Computed values

Task: estimate the DFT-PBEsol result for monoclinic Na6BiSbO8 (space group P2) (-3% biaxial strain in the (100) plane).
Answer: lattice parameter a 5.625 Å, lattice constant b 6.457 Å, length of lattice vector c 5.663 Å, ρ_calc 5.090 g/cm³, mean nearest-neighbor separation 2.124 Å and smallest first-neighbour distance of oxygen 1.954 Å

Task: estimate the DFT-PBEsol result for epsilon-Fe3N (-1% biaxial strain in the (11-20) plane).
Answer: lattice parameter a 4.555 Å, length of lattice vector c 4.221 Å, ρ_calc 7.873 g/cm³, mean nearest-neighbor separation 1.869 Å, smallest first-neighbour distance of iron 1.868 Å and longest center-to-vertex distance in the Fe coordination polyhedron 1.881 Å
In experiments on unstrained Fe3N (P6322), the density is 7.36 g/cm³. In experiments on unstrained Fe3N (ε, P6322), a = 4.7, c = 4.38 Å.

Q: What does DFT-PBEsol give for tetragonal TaVN2 (space group P4/mmm)?
A: The lattice parameter a is 3.014 Å, the length of lattice vector c is 4.250 Å, the ρ_calc is 11.18 g/cm³, the mean nearest-neighbor separation is 2.125 Å, the smallest first-neighbour distance of tantalum is 2.125 Å and the longest center-to-vertex distance in the Ta coordination polyhedron is 2.131 Å.

Task: estimate the PBE+U result for orthorhombic GdGaB4 (space group Cmmm).
Answer: lattice parameter a 7.359 Å, lattice constant b 9.406 Å and length of lattice vector c 3.757 Å

Q: What does DFT-PBE give for orthorhombic NbZr2O6 (space group Immm) (-1.6% biaxial strain in the (001) plane)?
A: The lattice parameter a is 3.539 Å, the lattice constant b is 4.982 Å, the length of lattice vector c is 10.97 Å, the ρ_calc is 6.377 g/cm³, the mean nearest-neighbor separation is 2.169 Å and the smallest first-neighbour distance of oxygen is 2.150 Å.

Task: estimate the DFT-PBE result for wurtzite InAs (-4.5% biaxial strain in the (0001) plane).
Answer: lattice parameter a 4.172 Å, length of lattice vector c 7.356 Å, ρ_calc 5.683 g/cm³, mean nearest-neighbor separation 2.612 Å, smallest first-neighbour distance of indium 2.612 Å and longest center-to-vertex distance in the In coordination polyhedron 2.667 Å
Experiment gives unstrained InAs (wurtzite, P63mc) a = 4.274 Å. Experiment gives unstrained InAs (zincblende, F-43m) a density of 5.667 g/cm³.

Q: What does DFT-PBEsol give for monoclinic CoCuAl5 (space group Cm) (-1% biaxial strain in the (010) plane)?
A: The lattice parameter a is 8.685 Å, the lattice constant b is 2.829 Å, the length of lattice vector c is 7.951 Å, the ρ_calc is 4.381 g/cm³, the mean nearest-neighbor separation is 2.527 Å and the smallest first-neighbour distance of aluminum is 2.475 Å.

Task: estimate the r2SCAN+D3(BJ) result for InGaSSe (space group R3m).
Answer: lattice parameter a 3.805 Å, length of lattice vector c 24.30 Å, ρ_calc 4.833 g/cm³, mean nearest-neighbor separation 2.490 Å, smallest first-neighbour distance of gallium 2.472 Å and longest center-to-vertex distance in the Ga coordination polyhedron 2.614 Å

Task: estimate the DFT-PBE result for NaCo5O3F5 (space group Cm) (+1.5% uniaxial strain along [010]) (remark: not the ground state).
Answer: lattice parameter a 10.56 Å, lattice constant b 6.083 Å, length of lattice vector c 6.212 Å, ρ_calc 4.621 g/cm³, mean nearest-neighbor separation 1.976 Å and smallest first-neighbour distance of oxygen 1.848 Å

Task: estimate the DFT-PBEsol result for trigonal In2AlN3 (space group P-3m1).
Answer: lattice parameter a 3.147 Å, length of lattice vector c 15.59 Å, ρ_calc 7.416 g/cm³, mean nearest-neighbor separation 2.215 Å, smallest first-neighbour distance of nitrogen 2.120 Å and longest center-to-vertex distance in the N coordination polyhedron 2.311 Å

Task: estimate the PBE+D3(BJ) result for trigonal S (space group P3_121) (+0.8% biaxial strain in the (11-20) plane).
Answer: lattice parameter a 4.343 Å, length of lattice vector c 4.446 Å, ρ_calc 2.218 g/cm³, mean nearest-neighbor separation 2.081 Å, smallest first-neighbour distance of sulfur 2.081 Å and longest center-to-vertex distance in the S coordination polyhedron 2.081 Å
As measured, unstrained S (phase not stated) has a density of 2.1 g/cm³ (293 K, higher of two allotrope values).

Q: What does DFT-PBEsol give for tetragonal NaAgCl2 (space group P4/mmm) (+0.8% biaxial strain in the (110) plane)?
A: The lattice parameter a is 3.895 Å, the length of lattice vector c is 5.531 Å, the ρ_calc is 3.993 g/cm³, the mean nearest-neighbor separation is 2.734 Å, the smallest first-neighbour distance of sodium is 2.734 Å and the longest center-to-vertex distance in the Na coordination polyhedron is 2.774 Å.

Q: What does DFT-PBEsol give for rhombohedral Ru2IrPdSi8 (space group R3m) (at 6 GPa)?
A: The lattice parameter a is 3.806 Å, the length of lattice vector c is 41.98 Å, the ρ_calc is 6.862 g/cm³, the mean nearest-neighbor separation is 2.412 Å and the mean Ir-site bond distance (CN = 8) is 2.434 Å.

Q: What does DFT-PBE give for Y3TlZnP4 (space group P-43m) (-1.6% uniaxial strain along [111])?
A: The lattice parameter a is 6.474 Å, the ρ_calc is 4.044 g/cm³, the mean nearest-neighbor separation is 2.634 Å, the smallest first-neighbour distance of zinc is 2.495 Å, the longest center-to-vertex distance in the Zn coordination polyhedron is 2.500 Å and the mean lateral strain ε_lat is 0.668 %.

Q: What does DFT-r2SCAN give for rutile IrO2 (+2% biaxial strain in the (110) plane)?
A: The lattice parameter a is 4.529 Å, the length of lattice vector c is 3.242 Å, the ρ_calc is 11.20 g/cm³, the mean nearest-neighbor separation is 1.986 Å, the smallest first-neighbour distance of iridium is 1.958 Å and the longest center-to-vertex distance in the Ir coordination polyhedron is 2.039 Å.
In the lab, unstrained IrO2 (rutile, P42/mnm) shows a = 4.49, c = 3.14 Å. In the lab, unstrained IrO2 (tetragonal, P42/mnm) shows a density of 11.7 g/cm³ (298 K).

Q: What does DFT (LDA) give for monoclinic TaSbO5 (space group Pm) (at 12 GPa)?
A: The lattice parameter a is 3.699 Å, the lattice constant b is 3.647 Å, the length of lattice vector c is 6.273 Å, the ρ_calc is 7.664 g/cm³ and the mean nearest-neighbor separation is 1.906 Å.

Q: What does rev-vdW-DF2 give for orthorhombic SnPbO2 (space group Cmc2_1) (at 1 GPa)?
A: The lattice parameter a is 4.778 Å, the lattice constant b is 5.091 Å, the length of lattice vector c is 11.64 Å, the ρ_calc is 8.394 g/cm³, the mean nearest-neighbor separation is 2.173 Å and the mean Pb-site bond distance (CN = 2) is 2.348 Å.

Task: estimate the DFT-PBE result for rhombohedral Bi2RuFeO6 (space group R3).
Answer: lattice parameter a 5.661 Å, length of lattice vector c 13.89 Å, ρ_calc 8.671 g/cm³, mean nearest-neighbor separation 2.089 Å, smallest first-neighbour distance of ruthenium 2.047 Å and longest center-to-vertex distance in the Ru coordination polyhedron 2.051 Å

Task: estimate the DFT-PBE result for HfPdSi (space group Pnma) (at 10 GPa).
Answer: lattice parameter a 6.473 Å, lattice constant b 3.819 Å, length of lattice vector c 7.488 Å, ρ_calc 11.23 g/cm³ and mean nearest-neighbor separation 2.531 Å
Experimentally, HfPdSi (Pnma) has a = 6.57, b = 3.874, c = 7.565 Å (diffraction, on the paper's own axes).

Q: What does DFT-PBEsol give for Li3TaSe2Te2 (space group Cmm2)?
A: The lattice parameter a is 8.642 Å, the lattice constant b is 9.379 Å, the length of lattice vector c is 6.379 Å, the ρ_calc is 3.950 g/cm³ and the mean nearest-neighbor separation is 2.520 Å.

Q: What does DFT-PBE give for tetragonal TaNbO5 (space group I4mm)?
A: The lattice parameter a is 5.280 Å, the length of lattice vector c is 9.637 Å, the ρ_calc is 4.374 g/cm³ and the mean nearest-neighbor separation is 1.916 Å.

Q: What does DFT-PBEsol give for trigonal Na2PF (space group P3) (+0.75% uniaxial strain along [0001])?
A: The lattice parameter a is 6.527 Å, the length of lattice vector c is 6.068 Å, the ρ_calc is 2.135 g/cm³, the mean nearest-neighbor separation is 2.185 Å, the smallest first-neighbour distance of phosphorus is 1.901 Å and the longest center-to-vertex distance in the P coordination polyhedron is 2.078 Å.

Task: estimate the DFT-PBE result for orthorhombic W5Ge3Si7 (space group Fmm2) (+1% uniaxial strain along [100]).
Answer: lattice parameter a 4.664 Å, lattice constant b 23.07 Å, length of lattice vector c 7.977 Å, ρ_calc 10.32 g/cm³, mean nearest-neighbor separation 2.616 Å and smallest first-neighbour distance of germanium 2.610 Å

Task: estimate the PBE+D3(BJ) result for hexagonal TaSe2 (space group P6_3/mmc).
Answer: lattice parameter a 3.425 Å, length of lattice vector c 12.70 Å, ρ_calc 8.726 g/cm³ and mean nearest-neighbor separation 2.596 Å
As measured, it has a = 3.436 Å (2H (C27)) and a density of 8.669 g/cm³ (2H).

Q: What does DFT-PBE give for trigonal Ge2Sn (space group P3m1) (-0.75% biaxial strain in the (0001) plane)?
A: The lattice parameter a is 4.233 Å, the length of lattice vector c is 21.34 Å, the ρ_calc is 5.295 g/cm³, the mean nearest-neighbor separation is 2.591 Å, the smallest first-neighbour distance of germanium is 2.524 Å and the longest center-to-vertex distance in the Ge coordination polyhedron is 2.702 Å.

Task: estimate the DFT-PBEsol result for cubic PbHfO3.
Answer: lattice parameter a 4.107 Å, ρ_calc 10.39 g/cm³ and mean nearest-neighbor separation 2.224 Å

Task: estimate the DFT-PBEsol result for orthorhombic ZrTi2NiSi4 (space group Pmm2).
Answer: lattice parameter a 3.651 Å, lattice constant b 7.143 Å, length of lattice vector c 4.459 Å, ρ_calc 5.112 g/cm³ and mean nearest-neighbor separation 2.484 Å

Task: estimate the DFT-PBEsol result for trigonal GeTiO4 (space group P-3m1) (+0.75% uniaxial strain along [11-20]).
Answer: lattice parameter a 5.737 Å, length of lattice vector c 18.94 Å, ρ_calc 2.258 g/cm³, mean nearest-neighbor separation 1.754 Å, smallest first-neighbour distance of germanium 1.737 Å and longest center-to-vertex distance in the Ge coordination polyhedron 1.744 Å

Q: What does DFT (LDA) give for SnGe3Si2N8 (space group Pm) (+1% biaxial strain in the (001) plane)?
A: The lattice parameter a is 7.931 Å, the lattice constant b is 3.089 Å, the length of lattice vector c is 7.995 Å, the ρ_calc is 4.921 g/cm³, the mean nearest-neighbor separation is 1.791 Å and the smallest first-neighbour distance of silicon is 1.737 Å.

Task: estimate the DFT-PBE result for tetragonal Ni2HgSi (space group P4/mmm).
Answer: lattice parameter a 2.853 Å, length of lattice vector c 6.672 Å, ρ_calc 10.58 g/cm³, mean nearest-neighbor separation 2.501 Å, smallest first-neighbour distance of nickel 2.384 Å and longest center-to-vertex distance in the Ni coordination polyhedron 2.887 Å

Task: estimate the DFT-PBE result for tetragonal MnFe2PdNi8 (space group P4mm) (+1.5% uniaxial strain along [001]).
Answer: lattice parameter a 3.587 Å, length of lattice vector c 10.90 Å, ρ_calc 8.798 g/cm³, mean nearest-neighbor separation 2.518 Å, smallest first-neighbour distance of palladium 2.536 Å and longest center-to-vertex distance in the Pd coordination polyhedron 2.610 Å

Task: estimate the DFT-PBE result for hexagonal Mg2ZnO3 (space group P-6m2).
Answer: lattice parameter a 3.514 Å, length of lattice vector c 12.91 Å, ρ_calc 3.897 g/cm³, mean nearest-neighbor separation 2.029 Å, smallest first-neighbour distance of magnesium 2.029 Å and longest center-to-vertex distance in the Mg coordination polyhedron 2.167 Å